First-principles data

r²SCAN0 run on LuCuO2 (No. 194), Cu_Lu[0], 32-atom cell finished: calculated largest Eg near the Fermi energy = 2.494 eV, calculated HOMO-LUMO energy gap ΔEHL = 1.712 eV, net μ_spin per cell = 2 Bohr magnetons, largest on-site spin moment = 1.009 Bohr magnetons
HSE06 run on Ag2In, (001) film, about 12 Å thick ({0001} on the underlying hexagonal axes), with Ga for the outermost In finished: work function φ = 4.3 eV
PET-OMAD-S+D3(BJ) (machine-learned potential) run on alpha-sodium metathioantimonite finished: volume per atom = 21 Å3/atom [lab value: NaSbS2 (P-1): volume 23.95 Å³/atom (diffraction)]
HSE06 run on Y2FeGa6 (111) (No. 225), 9.9 Å film (remark: doubtful: it includes the strain energy of another functional's geometry) finished: γ_surf = 1.0 J/m^2